First-principles data

[MACE-MPA-0 (machine-learned potential)] hexagonal Cu3Sn in P63/mmc (remark: without LO-TO splitting): top optical phonon = 194 cm-1
[PBE] anti-rutile dititanium nitride, uniaxial strain ε = +3% along [100] (remark: without LO-TO splitting): top optical phonon = 623 cm-1
[LDA] wurtzite SiGe in P63mc (remark: without LO-TO splitting): top optical phonon = 409 cm-1; vs expt.: Si0.5Ge0.5 (diamond-type random alloy, Fd-3m): highest zone-centre phonon 490 cm⁻¹ (film, 300 K, Raman scattering)
[PBE] hexagonal tungsten mononitride (WN) in P63/mmc (remark: without LO-TO splitting): top optical phonon = 586 cm-1
[PBE] InGaPSb in Pmm2, -2.4% biaxial strain in the (001) plane, other dimensions held (remark: without LO-TO splitting): top optical phonon = 306 cm-1
[SevenNet-l3i5 (machine-learned potential)] cubic AuCu2Sn in F-43m (remark: without LO-TO splitting): top optical phonon = 125 cm-1
[MACE-MPA-0 (machine-learned potential)] trigonal GeV4C4Sn in P3m1 (remark: without LO-TO splitting): top optical phonon = 588 cm-1
[PBEsol] trigonal CaBe2As2 in P-3m1, +2% strain along the [0001] axis, no transverse cell relaxation (remark: without LO-TO splitting): top optical phonon = 455 cm-1
[PET-MAD-S 1.6 (machine-learned potential)] hexagonal Nb2SeS in P-6m2 (remark: without LO-TO splitting): top optical phonon = 316 cm-1
[PBEsol+U] LiCrAsCl in P3m1 (remark: without LO-TO splitting): top optical phonon = 326 cm-1
[PET-OMAD-S (machine-learned potential)] SrO2 in I4/mmm (remark: without LO-TO splitting): top optical phonon = 913 cm-1; vs expt.: highest zone-centre phonon 865 cm⁻¹ (powder, Raman)
[SevenNet-0 (machine-learned potential)] monoclinic CdHfSi2O7 in C2 (remark: without LO-TO splitting): top optical phonon = 1005 cm-1
[MACE-MPA-0 (machine-learned potential)] orthorhombic PdPtGe2 in Pmn21 (remark: without LO-TO splitting): top optical phonon = 216 cm-1
[MACE-MPA-0 (machine-learned potential)] orthorhombic InGaAlN3 in Imm2 (remark: without LO-TO splitting): top optical phonon = 697 cm-1
[PET-OMat-S (machine-learned potential)] AgLiCaS2 in I-4m2 (remark: without LO-TO splitting): top optical phonon = 365 cm-1
[PET-OMAD-S (machine-learned potential)] tetragonal Pt2Ag2AlAs in P4mm (remark: without LO-TO splitting): top optical phonon = 335 cm-1
[PBEsol] trigonal MgCd2ZnS4 in P3m1, uniaxial strain ε = -2.4% along [11-20] (remark: without LO-TO splitting): top optical phonon = 377 cm-1
[LDA] hexagonal WMoSe4 in P-6m2 (remark: without LO-TO splitting): top optical phonon = 356 cm-1
[MACE-MPA-0 (machine-learned potential)] hexagonal CaSrPt2O6 in P-6m2 (remark: without LO-TO splitting): top optical phonon = 611 cm-1
[PET-OMat-S (machine-learned potential)] hexagonal TaNbCN in P-6 (remark: without LO-TO splitting): top optical phonon = 773 cm-1
[PBE] cubic platinum monogermanide (PtGe) in F-43m (remark: without LO-TO splitting): top optical phonon = 222 cm-1
[PBEsol] Ag3Br2I in P-6m2 (remark: without LO-TO splitting): top optical phonon = 141 cm-1
[PBEsol] zircon lutetium orthovanadate (remark: without LO-TO splitting): top optical phonon = 905 cm-1; vs expt.: highest zone-centre phonon 901 cm⁻¹ (Raman)
[PET-OMat-S (machine-learned potential)] Nb3AsP2 in Imm2 (remark: without LO-TO splitting): top optical phonon = 363 cm-1
[MACE-MPA-0+D3(BJ) (machine-learned potential)] YInN2 in P-4m2 (remark: without LO-TO splitting): top optical phonon = 561 cm-1
[PET-OMAD-S (machine-learned potential)] cubic IrSi2 in Fm-3m, uniaxial strain ε = +2.4% along [001] (remark: without LO-TO splitting): top optical phonon = 310 cm-1
[SevenNet-0 (machine-learned potential)] CsInPb2F6 in R3 (remark: without LO-TO splitting): top optical phonon = 334 cm-1
[EAM (force field)] PtCu2Al in R-3m (remark: doubtful: it relaxed to a cell whose proportions differ from the given one's by over 8%; without LO-TO splitting): top optical phonon = 277 cm-1
[PBEsol] tetragonal Pb3Tl2O5F2 in I4/mmm (remark: without LO-TO splitting): top optical phonon = 580 cm-1
[PBEsol] CsCl-type nickel monoaluminide (remark: without LO-TO splitting): top optical phonon = 303 cm-1
[PBE+D3(BJ)] HfTe2 in P-3m1, -1% biaxial strain in the (0001) plane (remark: without LO-TO splitting): top optical phonon = 187 cm-1
[PBEsol] rhombohedral cesium hexafluorobromate (CsBrF6) in R-3, uniaxial strain ε = -1.5% along [0001] (remark: without LO-TO splitting): top optical phonon = 552 cm-1; vs expt.: unstrained CsBrF6 (R-3): highest zone-centre phonon 562 cm⁻¹ (powder, Raman)